Calculated properties

Compound  Symmetry  System  Method  Remark  Volume [A^3/atom]  measured
Co₃PdNi₄  C2/m  at 5 GPa  PET-OMat-S (machine-learned potential)  -  11.1  -
CsRbMgCrH6  P3m1  spins ferromagnetic  PBEsol  -  16.3  -
USrO₄  R-3m  -  revTPSS  -  13.8  -
Cu₂HgSiS₂Se₂  Fmm2  -  HSE06  -  21.1  -
Co₂PtPd  P4/mmm  -0.5% uniaxial strain along [001]  LDA  -  12.4  -
PdTl₂F₆  P-3m1  -  LDA  -  14.3  -
ordered CdSe₀.₅Te₀.₅  P3m1  -  r2SCAN+rVV10  -  31.4  -
RbLaS2  R-3m  -  r2SCAN  -  30.8  volume 30.54 Å³/atom (293 K, diffraction)
WSTe  F-43m  -  SevenNet-0 (machine-learned potential)  -  23.6  -
BaNiCu2  R-3m  -  PET-OMat-S (machine-learned potential)  -  21.1  -
U₃RuRh₂Sn₃  P-6  +1.5% biaxial strain in the (0001) plane  MACE-MPA-0 (machine-learned potential)  -  21.1  -
SrGeH₆  Fm-3m  -  rev-vdW-DF2  -  16.6  -
YTi₂N₃  I4/mmm  +2% biaxial strain in the (001) plane  PBEsol  -  11.4  -
B₇As₃Sb₄  R3  -  r2SCAN  -  16.1  -
Ba₂InBi₅  I4mm  -2.4% uniaxial strain along [110]  PET-OMat-S (machine-learned potential)  -  34.7  -
orthorhombic KCNS  -  -  PBEsol  -  20.5  volume 20.93 Å³/atom (diffraction)
Co₆PtGe₄  P3m1  -  HSE06  doubtful  13.5  -
Al₂SiO₅  Pnnm  at 4 GPa  PET-OMat-S (machine-learned potential)  -  10.7  Al2SiO5 (Pnnm) at ambient pressure: volume 10.71 Å³/atom (295 K, diffraction)
Zn₂AlO₄  I4/mmm  -  SevenNet-l3i5 (machine-learned potential)  -  10.3  -
C20H20S2  P-1  at 1 GPa  PET-MAD-S 1.6+D3(BJ) (machine-learned potential)  doubtful: it relaxed to a cell whose proportions differ from the given one's by over 8%  8.7  C20H20S2 (P-1) at ambient pressure: volume 10.03 Å³/atom (300 K, diffraction)
La₂TaNbO₈  C2  -0.8% biaxial strain in the (100) plane  HSE06  -  13.6  -
CsUTiTe₅  Pmma  +2.4% biaxial strain in the (001) plane  SevenNet-l3i5 (machine-learned potential)  -  36.2  -
KInO2  R-3m  -  MACE-MPA-0 (machine-learned potential)  -  17.5  -
CO₂ (carbon dioxide)  P4₂/mnm  at 1.5 GPa  r2SCAN+D3(BJ)  -  12.5  CO2 (Pa-3) at ambient pressure: volume 14.82 Å³/atom (150 K, diffraction)